First-principles data

formula & symmetry & case & functional & remark & result & experiment \\
\hline
AgNi & #123 & [001] axis strained uniaxially by +1.2% & PBEsol & - & density of states within about 0.2 eV of the Fermi energy 1.433 states/eV per atom; mean Fermi velocity ⟨v$_{F}$⟩ 2.582 10⁵ m/s; electron spin polarization in an energy window around E$_{F}$ -55.20 %; highest spin magnetic moment among all atomic sites 0.286 Bohr magnetons; strain energy E$_{s}$ 0.405 meV/atom; σ$_{uniaxial}$ (tensile > 0) 0.900 GPa & - \\
SnZnO$_{2}$ & #99 & - & HSE06 & - & calculated direct band gap 2.609 eV & - \\
Pt7Ni & P2/m & +2% biaxial strain in the (001) plane, other dimensions held & MEAM (force field) & - & strain energy E$_{s}$ 20.31 meV/atom; average in-plane stress (σ$_{xx}$ + σ$_{yy}$)/2 (tensile > 0) 10.46 GPa & - \\
ZrTaC & #160 & cell parameters taken from TiTaC & RPBE & - & density of states within about 0.2 eV of the Fermi energy 0.601 states/eV per atom; mean Fermi velocity ⟨v$_{F}$⟩ 4.200 10⁵ m/s & - \\
tetragonal calcium titanate & - & - & r2SCAN & - & volume 11.2 Å³ per atom & volume 11.76 Å³/atom (298 K, diffraction) \\
LiSbO$_{3}$ (lithium antimonate) & #148 & - & HSE06 & - & calculated direct band gap 4.875 eV & - \\
GaBNSb & #160 & - & SevenNet-0 (machine-learned potential) & - & elastic constant C$_{44}$ 12.47 GPa; Voigt-Reuss-Hill Poisson ratio ν$_{VRH}$ 0.350; polycrystalline P-wave velocity 3.510 km s⁻¹; S-wave velocity of the polycrystalline material 1.685 km s⁻¹; Debye temperature from elastic constants 223.3 K & - \\
Ruddlesden-Popper Ba2ZrO4 & I4/mmm & - & PBEsol & - & mass density 6.078 g cm⁻³; average nearest-neighbor distance 2.252 Å; unit-cell parameter a 4.181 Å; unit-cell parameter c 13.44 Å; mean Zr-site bond distance (CN = 6) 2.098 Å & a = 4.205, c = 13.587 Å (diffraction) \\
IrPtSi$_{2}$ & #31 & - & PBE & - & density of states within about 0.2 eV of the Fermi energy 0.135 states/eV per atom & - \\
WSeTe & - & sheet, +2% biaxial strain in its plane & PBE0@PBE & doubtful & VBM depth below vacuum 5.91 eV & - \\
Cs$_{2}$PbSnCl$_{6}$ & #123 & - & PBE & - & volume 36.7 Å³ per atom & - \\
LaIrSi$_{3}$ & #107 & -1% (001) biaxial strain & optB88-vdW & - & volume 18.4 Å³ per atom & unstrained LaIrSi3 (I4mm): volume 18.04 Å³/atom (diffraction) \\
K$_{3}$VO$_{4}$ (potassium orthovanadate) & #121 & - & PBEsol & - & volume 19.8 Å³ per atom & volume 17.82 Å³/atom (diffraction) \\
SnZnSeTe & P4/mmm & - & PET-MAD-S 1.6 (machine-learned potential) & - & wavenumber of the lowest-lying optical phonon at the Brillouin zone centre (negative if imaginary) -102.6 cm-1 & - \\
Ru$_{2}$CoNiAl$_{4}$ & #166 & - & SevenNet-0 (machine-learned potential) & without LO-TO splitting & top zone-centre optical mode 314 cm-1 & - \\
InGaAl2O6 & R3 & at 4 GPa & PBE & - & ΔV/V$_{0}$ -1.955 % & - \\